Calculated properties

## Ag3AuIn2 (Cmmm)
r2SCAN results
Fermi-level density of states: 0.30 per eV per atom

## Al2O3 (alumina) (C2/m)
r2SCAN with spin–orbit coupling results
E_g (r2SCAN+SOC): 4.89 eV
observed: Al2O3 (phase not stated): band gap = 9.2 eV

## CeCo2Ge2 (I4/mmm)
r2SCAN results
Fermi-level density of states: 0.78 per eV per atom

## CsRbCl2F8 (I-4)
r2SCAN results
number of electrons in occupied 5p states per Cs atom: 6.0
occupied Cs 5p band center relative to the valence band maximum: -5.77 eV
number of electrons in occupied 4p states per Rb atom: 6.0
occupied Rb 4p band center relative to the valence band maximum: -8.33 eV
number of electrons in occupied 3p states per Cl atom: 3.5
occupied Cl 3p band center relative to the valence band maximum: -4.67 eV

## Ru2Rh3Pt4 (C2/m)
r2SCAN results
Ru 4d contribution to N(E_F) in states per eV per Ru atom: 1.54
Rh 4d contribution to N(E_F) in states per eV per Rh atom: 1.29
Pt 5d contribution to N(E_F) in states per eV per Pt atom: 0.81

## C4H12Cl4FeP (P63mc)
r2SCAN+rVV10 results
energy offset ΔE to the next same-spin valence band: 0.00 eV

## WO3 (tungsten trioxide) (Pbcm)
r2SCAN results
shear modulus G: 71.3 GPa
tensile modulus: 186 GPa
Poisson's ratio (μ): 0.31
ρ_calc: 6.90 g cm⁻³
K: 155 GPa
A^U: 0.97
observed: WO3 (P21/c): bulk modulus = 27 GPa; WO3 (α): density = 7.29 g/cm³ (theoretical (fully dense) density)

## Zr6ZnIn (P4/mmm)
r2SCAN results
incompressibility: 98 GPa

## CsCrF4 (P-62m)
r2SCAN+U results
incompressibility: 36 GPa

## C6H10CdN4O8S2 (P21/c)
r2SCAN+rVV10 results
average volume per atom: 10 Å³/atom
observed: volume = 10.65 Å³/atom (298 K, diffraction)

## Zr2Pd2GaBi (I-42d)
r2SCAN results
calculated E_gap: 0.6 eV

## Nb2PtAu (P4/mmm)
r2SCAN results
average volume per atom: 17 Å³/atom

## MgGaGe (R-3m)
r2SCAN results
Ga 4s contribution to N(E_F) in states per eV per Ga atom: 0.15
Ga 4p contribution to N(E_F) in states per eV per Ga atom: 0.19
Ge 4s contribution to N(E_F) in states per eV per Ge atom: 0.064
Ge 4p contribution to N(E_F) in states per eV per Ge atom: 0.19

## Rb2KAlCl6 (Fm-3m)
r2SCAN+rVV10 results
formation energy from the elements: -2.2 eV atom⁻¹

## CdSiAsP (I212121)
GW (G₀W₀@r2SCAN) results
calculated direct gap E_g^dir: 1.97 eV
Z_VBM: 0.77
QP weight at the CBM: 0.79
calculated E_gap with SO coupling: 1.95 eV
calculated lowest direct bandgap including spin-orbit interaction: 1.95 eV

## Cu2ZnSiSeS3 (Cm)
r2SCAN results
Bader partial charge averaged over Cu sites: 0.51 e
Bader partial charge averaged over Zn sites: 0.94 e
Bader partial charge averaged over Si sites: 2.50 e
Bader partial charge averaged over Se sites: -0.97 e
Bader partial charge averaged over S sites: -1.16 e

## RbK2NpBr6 (P21/c)
r2SCAN+U results
magnitude of the K quadrupole coupling constant: 1.60 MHz
highest K NQR frequency: 0.888 MHz

## ZrPd4Pt (Cmmm)
r2SCAN results
ε_2^inter(3 eV): 18
ε_2^inter(5 eV): 7.9

## ordered TlIn0.5Ga0.5Br2 (P2/m)
r2SCAN+rVV10 shifted to the HSE06 gap results
static refractive index n(0): 2.34
high-frequency relative permittivity: 5.46
RI at 589 nm: 2.57
Δn (long-wavelength limit): 0.005
optical anisotropy Δn (589 nm): 0.013
threshold energy for direct absorption of 1 per micrometer: 1.98 eV

## galenobismutite (PbBi2S4)
r2SCAN+rVV10 results
elastic constant C44: 39.3 GPa
elastic constant C55: 16.1 GPa
elastic constant C66: 23.9 GPa

## Ag2InS3 (Fdd2)
r2SCAN results
Fermi-level density of states: 0.48 per eV per atom

## VO2 (vanadium dioxide) (C2/c)
r2SCAN+U results
μ_0M_s: 0.33 T

## Y4NiGe8 (Pmm2)
r2SCAN results
ω_p: 4.21 eV
√⟨v_F²⟩: 6.68 ×10⁵ m/s
ρλ: 20.1 ×10⁻¹⁶ Ω m²
min. plasma freq.: 1.87 eV
ħω_p (max): 5.31 eV
ρλ along the most favorable axis: 13.5 ×10⁻¹⁶ Ω m²

## CaWO4 (calcium tungstate) (Cmc21)
r2SCAN results
average volume per atom: 13 Å³/atom
observed: CaWO4 (I41/a): volume = 13.03 Å³/atom (diffraction)